DFT results

We ran HSE06 on rhombohedral Bi (R-3m) (+1% biaxial strain in the (10-10) plane) and found that its calculated energy gap is 0.0 eV. Experimentally, unstrained Bi (R-3m) has a smallest direct gap of 0.01 eV (semimetal, gap at L point, approximate).
When SnSiO₄ (Cc, #9) (applied [001]–[010] shear of +4.5%) is calculated with HSE03, the calculated Eg^dir is 4.776 eV.
We ran PET-OMat-S+D3(BJ) (machine-learned potential) on Cd₅Hg₂S₆Se (R3m, #160) and found that its Voigt–Reuss–Hill shear modulus is 16.16 GPa, its Hill Young's modulus EH is 44.27 GPa, its C11 is 83.87 GPa, its C12 is 45.21 GPa, its C13 is 40.85 GPa and its C33 is 88.17 GPa.
When alpha-tungsten(VI) chloride (applied [1-100]–[11-20] shear of +4.5%) is calculated with mTASK (remark: doubtful), the conduction-band effective mass is 1.85 m₀.
We ran rVV10 on C24H18NPS (P-1) (at 1 GPa) and found that its cell volume per atom is 10 Å³ per atom. In experiments on C24H18NPS (P-1) at ambient pressure, the volume is 10.67 Å³/atom (293 K, diffraction).
We ran RS-DDH on Ca₅Bi₂O₂ (P4/mmm, #123) (+3.6% (001) biaxial strain, out-of-plane dimension fixed) and found that its calculated Eg^dir is 1.436 eV and its median ħω of optical transitions is 4.126 eV.
We ran HSE06 on CsO₂Cl (Cmcm, #63) (+3% (100) biaxial strain, out-of-plane dimension fixed) (remark: doubtful) and found that its conduction-band effective mass is 0.94 m₀.
When La₄N₂O₃ (C2/m, #12) is calculated with HSE06, the formation energy from the elements is -2.5 eV per atom.
We ran HSE06 on CaZn2Ga (R-3m) (on the lattice of CaCu2Ga) and found that its bulk modulus K is 62 GPa.
When YGa₃ (Pm-3m, #221) is calculated with LAK, the calculated energy gap is 0.0 eV.
When PdTeO₃ (P2₁/m, #11) (+2% (001) biaxial strain, out-of-plane dimension fixed) is calculated with HSE12, the calculated energy gap is 2.7 eV.
We ran GGA-PBEsol on Ca₃Zn₂Ga (P-3m1, #164) and found that its mean density of states in a window of roughly ±0.4 eV centred on EF is 0.568 states/eV per atom.
When PtCo2Ni2Si10 (R3m) (at 3 GPa) is calculated with GGA-PBEsol, the cell volume per atom is 13 Å³ per atom.
We ran r²SCAN on Au2ZnGeS4 (Pmn21) and found that its cell volume per atom is 22 Å³ per atom.
When BaCdSeTe (R3m, #160) (fixed BaSrSeTe cell) is calculated with TASK, the calculated Eg^dir is 2.365 eV.
We ran RS-DDH on P₂Se₃S (Cm, #8) and found that its calculated Eg^dir is 1.312 eV.